DFT results

Crystal & Space group & System & experimental value & Functional & Remark & Result \\
\hline
haydeeite (Cu$_3$MgO$_6$H$_6$Cl$_2$) & - & - & volume 10.88 Å³/atom (293 K, diffraction) & r²SCAN & - & mean atomic volume 10.8 A^3/atom \\
C15 Al$_2$Y & - & - & formation enthalpy -151 kJ/mol, or -0.523 eV/atom (298 K) & HSE & - & ΔH$_f$ -0.60 eV atom⁻¹ \\
WCeO$_4$Cl & Pc & - & - & r2SCAN+rVV10 & - & m$_{spin}$(Ce) 0.94 μB \\
orthoferrite SmFeO3 & Pnma & - & volume 11.63 Å³/atom (diffraction) & r²SCAN & - & mean atomic volume 11.6 A^3/atom \\
stannite-type SnCoCu$_2$S$_4$ & - & - & - & r2SCAN, corrected for spin-orbit coupling & - & ΔH$_f$ -0.47 eV atom⁻¹ \\
Al$_2$MnO$_4$ spinel & Fd$\bar{3}$m & - & bulk modulus 200 GPa (single crystal, Brillouin scattering) & HSE & - & K$_0$ 201 GPa \\
α-BiB$_3$O$_6$ & - & - & bulk modulus 38 GPa (high-pressure powder XRD) & LAK, Reuss's bound, as under hydrostatic pressure & - & K$_0$ 34 GPa \\
chalcopyrite GaLiTe$_2$ & - & on the r2SCAN+rVV10 structure & band gap 2.41 eV (chalcopyrite, single crystal, 298 K) & QSGW with the vertex & - & calculated direct band gap 3.16 eV \\
antiferroelectric KCN & - & - & KCN (Fm-3m): formation enthalpy -26.9 kcal/mol (298 K) & PET-MAD (a learned potential that was trained on r2SCAN), at its own relaxed structure and not DFT's & - & ΔH$_f$ -0.39 eV atom⁻¹ \\
Heusler SnCuRh$_2$ & Fm$\bar{3}$m & - & - & rVV10 & - & ΔH$_f$ -0.30 eV atom⁻¹ \\
melilite-type CdSr$_2$Ge$_2$OS$_6$ & - & - & - & PBE+D3 & - & ΔH$_f$ -1.28 eV atom⁻¹ \\
Cr$_2$N & P$\bar{3}$1m & - & a = 4.811 Å (hexagonal) & r²SCAN & - & unit-cell parameter a 4.852 Å; lattice parameter c 4.534 Å \\
La$_5$Si$_3$ & I4/mcm & - & - & HSE & - & net magnetic moment μ 0.02 μB per atom \\
L12 FeNi3 & Pm-3m & - & - & r2SCAN0 & - & K$_0$ 190 GPa \\
Fe$_7$C$_3$ & Pnma & - & - & B3LYP & it relaxed far from the starting structure & m$_{spin}$(Fe) 2.86 μB \\
AlScO$_3$ perovskite & - & - & shear modulus 140 GPa (perovskite, isotropic aggregate value) & BLYP & - & isotropic modulus of rigidity 109 GPa; E (polycrystalline average) 276 GPa; isotropic Poisson's ratio 0.264; stiffness matrix element C11 406 GPa; stiffness matrix element C12 138 GPa; stiffness matrix element C13 115 GPa \\